We ran PBEsol on Cd3Zn4Se7 (space group R3m) (+1% biaxial strain in the (0001) plane) and found that its atomic volume is 25.0 Å³ per atom.
Experimentally, Au (Fm-3m) has a longitudinal speed of sound of 3.24 km/s (polycrystal, 295 K), a transverse speed of sound of 1.2 km/s (approximate) and a Debye temperature of 164 K (calorimetric, low temperature). When Au (space group Fm-3m) is calculated with PET-OMAD-S (machine-learned potential), the longitudinal wave speed c_L in a polycrystal is 3.089 km s⁻¹, the transverse wave speed c_T in a polycrystalline solid is 0.954 km s⁻¹ and the elastic Debye temperature θ_D is 126.0 K.